DFT results

SCAN gives ordered AlP<sub>0.5</sub>Sb<sub>0.5</sub> (11-20) (space group R3m) (4.1 Å thick layer) a theoretical VBM–CBM gap of 2.1 eV.
HSE06@PBE predicts that wurtzite-derived ZnSiN<sub>2</sub> (100) (13.1 Å thick layer) has a theoretical VBM–CBM gap of 3.5 eV.
DFT-r2SCAN predicts that a nanosheet of Ta<sub>2</sub>Pt<sub>2</sub>S<sub>6</sub>TeSe has a theoretical VBM–CBM gap of 0.0 eV.
HSE06@PBE predicts that In<sub>3</sub>GaAl<sub>4</sub>O<sub>12</sub> (space group R3) has a theoretical VBM–CBM gap of 4.4 eV.
r2SCAN+rVV10 predicts that Ti<sub>2</sub>Ni<sub>2</sub>GeSi (010) (space group P2<sub>1</sub>/m) (7.3 Å thick layer) has a theoretical VBM–CBM gap of 0.0 eV.
HSE06@PBE predicts that a nanosheet of WS<sub>2</sub> (space group P6<sub>3</sub>/mmc) (3L) has a theoretical VBM–CBM gap of 1.6 eV. Experiment gives WS2 (P63/mmc) an optical gap of 2.1 eV (monolayer).
optB86b-vdW gives orthorhombic PdGe (010) (7.0 Å thick layer) a theoretical VBM–CBM gap of 0.0 eV.
PBE0@PBE gives ordered Ga<sub>0.25</sub>Al<sub>0.75</sub>N (11-20) (space group P3m1) (6.3 Å thick layer) a theoretical VBM–CBM gap of 4.5 eV. Experimentally, Ga0.25Al0.75N (alloy, wurtzite, P63mc) has a band gap of 5.25 eV (film, 300 K, deep-UV photoluminescence).
DFT-HSE06 gives GeSb<sub>2</sub>Te<sub>4</sub> (space group R3m) a theoretical VBM–CBM gap of 0.3 eV.
DFT-PBE predicts that SrPd5 (space group P6/mmm) has a theoretical VBM–CBM gap of 0.0 eV.
DFT-HSE06 gives TiGeO<sub>4</sub> (010) (space group Cmmm) (16.3 Å thick layer) a theoretical VBM–CBM gap of 2.6 eV.
DFT-PBE predicts that Au<sub>3</sub>In<sub>2</sub>Sb (010) (space group C2/m) (7.9 Å thick layer) has a theoretical VBM–CBM gap of 0.0 eV.
DFT-PBE gives HfSnO<sub>4</sub> (space group P2/c) a theoretical VBM–CBM gap of 3.2 eV.
DFT-r2SCAN predicts that Rb2TeBr3Cl3 (space group Fmm2) has a theoretical VBM–CBM gap of 2.3 eV.
DFT-HSE06 gives TlGaPAs (11-20) (space group R3m) (8.3 Å thick layer) a theoretical VBM–CBM gap of 1.5 eV.
PW91 gives the (111) surface of Pt (space group Fm-3m) (6.9 Å film) a theoretical VBM–CBM gap of 0.0 eV. As measured, bulk Pt (Fm-3m) has a band gap of 0 eV (a metal, no gap).